{"compound": "ordered Cd0.5Hg0.5S0.5Te0.5", "space_group": "Pmm2", "system": "ε_biax = -0.8% in the (001) plane", "method": "GAM", "atomic volume [A^3/atom]": 33}
{"compound": "Fe2GaGe", "space_group": "Fm-3m", "method": "DFT (r2SCAN)", "atomic volume [A^3/atom]": 12}
{"compound": "Pd5AuIn2", "space_group": "I4/mmm", "method": "DFT (PBEsol)", "atomic volume [A^3/atom]": 16}
{"compound": "Z phase (NbCrN)", "system": "-2% [001] uniaxial strain", "method": "MACE-MPA-0 (machine-learned potential)", "atomic volume [A^3/atom]": 11, "experiment": "unstrained NbCrN (P4/nmm): volume = 11.36 Å³/atom (diffraction)"}
{"compound": "La2Ag2O5", "space_group": "C2/m", "system": "ε_biax = -3% in the (100) plane", "method": "SevenNet-l3i5 (machine-learned potential)", "atomic volume [A^3/atom]": 15}
{"compound": "CSn3", "space_group": "P3m1", "method": "PET-MAD-S 1.6 (machine-learned potential)", "atomic volume [A^3/atom]": 23}
{"compound": "B2NP", "space_group": "P3m1", "system": "ε_biax = +3% in the (11-20) plane", "method": "DFT (r2SCAN)", "atomic volume [A^3/atom]": 9}
{"compound": "Co4HfNbSi4", "space_group": "Cmmm", "system": "+0.8% uniaxial strain along [100]", "method": "HSE12s", "atomic volume [A^3/atom]": 13}
{"compound": "Al4SbBi3", "space_group": "P-43m", "method": "AM05", "atomic volume [A^3/atom]": 32}
{"compound": "Ir2PdZn3", "space_group": "Cmmm", "method": "DFT (r2SCAN)", "atomic volume [A^3/atom]": 14}
{"compound": "RbK2ScCl6", "space_group": "R-3", "system": "+0.5% [11-20] uniaxial strain", "method": "DFT (LDA)", "atomic volume [A^3/atom]": 29}
{"compound": "MgSnF6", "space_group": "C2/m", "method": "DFT (PBEsol)", "atomic volume [A^3/atom]": 15}
{"compound": "Ta5Ru", "space_group": "Cmmm", "system": "+1.5% uniaxial strain along [100]", "method": "hybrid DFT (HSE06)", "atomic volume [A^3/atom]": 17}
{"compound": "MgLaCuP2", "space_group": "P3m1", "system": "ε_biax = -0.8% in the (11-20) plane", "method": "DFT (PBEsol)", "atomic volume [A^3/atom]": 20}
{"compound": "ordered Ga0.4Al0.6As", "space_group": "R3m", "system": "4 GPa", "method": "DFT (LDA)", "atomic volume [A^3/atom]": 21}
{"compound": "CdV2O6", "space_group": "Amm2", "method": "SevenNet-l3i5+D3(BJ) (machine-learned potential)", "atomic volume [A^3/atom]": 17, "experiment": "CdV2O6 (C2/m): volume = 12.01 Å³/atom (diffraction)"}
{"compound": "SbAl3As4", "space_group": "P3m1", "method": "DFT (r2SCAN)", "atomic volume [A^3/atom]": 25}
{"compound": "AgPt5", "space_group": "P4/mmm", "method": "DFT (r2SCAN)", "atomic volume [A^3/atom]": 16}
{"compound": "ZrNi6Al", "space_group": "P4/mmm", "method": "DFT (LDA)", "atomic volume [A^3/atom]": 11}
{"compound": "SrNiAuAg", "space_group": "R3m", "method": "OFR2", "atomic volume [A^3/atom]": 22}
{"compound": "ordered W0.5Mo0.5", "space_group": "P42/mmc", "method": "DFT (PBEsol)", "atomic volume [A^3/atom]": 16}
{"compound": "Ru2NiAl3", "space_group": "Cmmm", "method": "hybrid DFT (HSE06)", "atomic volume [A^3/atom]": 13}
{"compound": "IrCo3Si4", "space_group": "R3", "method": "DFT (r2SCAN)", "atomic volume [A^3/atom]": 11}
{"compound": "In2SnTe", "space_group": "I-42d", "method": "DFT (PBEsol)", "atomic volume [A^3/atom]": 36}